Calculated properties

Formula & Space group & Case & Theory & Result & experiment \\
\hline
distrontium stannate (Sr$_{2}$SnO$_{4}$) & P4$_{2}$/ncm & point defect Ir$_\text{Sn}$, substitution level 1/4 & sX-LDA & theoretical maximum bandgap in the neighbourhood of the Fermi energy 1.558 eV; theoretical occupied-unoccupied gap 1.558 eV; total spin magnetic moment of the cell 1 μ_B; largest local magnetic moment (spin contribution) 0.748 μ_B & undoped Sr2SnO4 (Cmce): optical gap 4.6 eV (roughly, at an unstated temperature, by optical absorption) \\
CrPS3Te & C2/m & - & HSE & theoretical bandgap 1.29 eV & - \\